Calculated properties

Formula & Space group & System & Theory & Result & experiment \\
\hline
TaPd2 & Immm & -1.5% biaxial strain in the (100) plane & r²SCAN+rVV10 & density of states within about 0.2 eV of the Fermi energy 0.541 states/eV per atom; average band velocity magnitude at E$_F$ 5.223 10⁵ m/s; ΔE vs. the undeformed cell 6.935 meV/atom; mean in-plane stress (negative in compression) -4.451 GPa & - \\
zinc-blende Sn$_{0.5}$Ge$_{0.5}$ & - & - & mBEEF & density of states within about 0.2 eV of the Fermi energy 0.015 states/eV per atom & - \\
TaNi$_6$Cd & P4/mmm & - & r²SCAN+rVV10 & density of states within about 0.2 eV of the Fermi energy 0.824 states/eV per atom & - \\
ZrNi$_4$Ag & F$\bar{4}$3m & +1.2% biaxial strain in the (001) plane & r²SCAN & density of states within about 0.2 eV of the Fermi energy 0.626 states/eV per atom; polarization-averaged intraband plasma energy 3.630 eV; ω$_p$ (basal plane) 3.595 eV; ħω_p,c 3.698 eV; orientation-averaged ρλ product 12.57 10⁻¹⁶ Ω m²; (ρλ)_ab 12.73 10⁻¹⁶ Ω m² & - \\
V$_2$RhC & R$\bar{3}$m & - & mBEEF & density of states within about 0.2 eV of the Fermi energy 0.752 states/eV per atom; average band velocity magnitude at E$_F$ 3.436 10⁵ m/s & - \\
Mg$_3$Pd$_2$Ag$_3$ & P$\bar{6}$2m & - & TPSS & density of states within about 0.2 eV of the Fermi energy 0.336 states/eV per atom & - \\
Co$_2$HfGa & P4/mmm & +3% biaxial strain in the (001) plane & WC & density of states within about 0.2 eV of the Fermi energy 0.643 states/eV per atom; average band velocity magnitude at E$_F$ 2.981 10⁵ m/s; spin polarization P close to the Fermi level 28.48 %; max. atomic spin moment m$_s$ 0.314 μ_B & - \\
Sn$_2$CGe & P6$_3$mc & -3.6% biaxial strain in the (10-10) plane & r²SCAN & density of states within about 0.2 eV of the Fermi energy 0.147 states/eV per atom; ΔE vs. the undeformed cell 30.36 meV/atom; mean in-plane stress (negative in compression) -6.381 GPa & - \\
Zr$_2$TaNbGe$_2$ & Immm & +3% biaxial strain in the (001) plane & PBEsol & density of states within about 0.2 eV of the Fermi energy 0.521 states/eV per atom; ΔE vs. the undeformed cell 31.79 meV/atom; mean in-plane stress (negative in compression) 8.664 GPa & - \\
Ta$_5$NbC$_3$ & P3m1 & - & HSE06 & density of states within about 0.2 eV of the Fermi energy 0.206 states/eV per atom & - \\
Zr2VIn3 & R-3m & - & HSE06 & density of states within about 0.2 eV of the Fermi energy 0.350 states/eV per atom; spin polarization P close to the Fermi level 25.10 %; G$_{Hill}$ 69.42 GPa; isotropic Young's modulus in the Voigt–Reuss–Hill (VRH) scheme 168.9 GPa; elastic stiffness c11 181.3 GPa; elastic stiffness c12 55.72 GPa & - \\
SrPt$_2$ZnCd & I$\bar{4}$m2 & - & M06-SX & density of states within about 0.2 eV of the Fermi energy 0.281 states/eV per atom & - \\
TiIrAl & P-62m & - & MS-PBEl & density of states within about 0.2 eV of the Fermi energy 0.295 states/eV per atom & - \\
Ni$_2$SnSb & P$\bar{6}$m2 & - & LDA & density of states within about 0.2 eV of the Fermi energy 0.485 states/eV per atom; average band velocity magnitude at E$_F$ 6.636 10⁵ m/s & - \\
Zr6PdIn & Pm-3 & - & WC & density of states within about 0.2 eV of the Fermi energy 1.189 states/eV per atom & - \\
NiFe & Cmmm & - & r²SCAN & density of states within about 0.2 eV of the Fermi energy 0.566 states/eV per atom; spin polarization P close to the Fermi level -53.37 %; max. atomic spin moment m$_s$ 3.039 μ_B & NiFe (alloy, Fm-3m): ordered moment = 2.6 μB (for Fe, neutron diffuse scattering) \\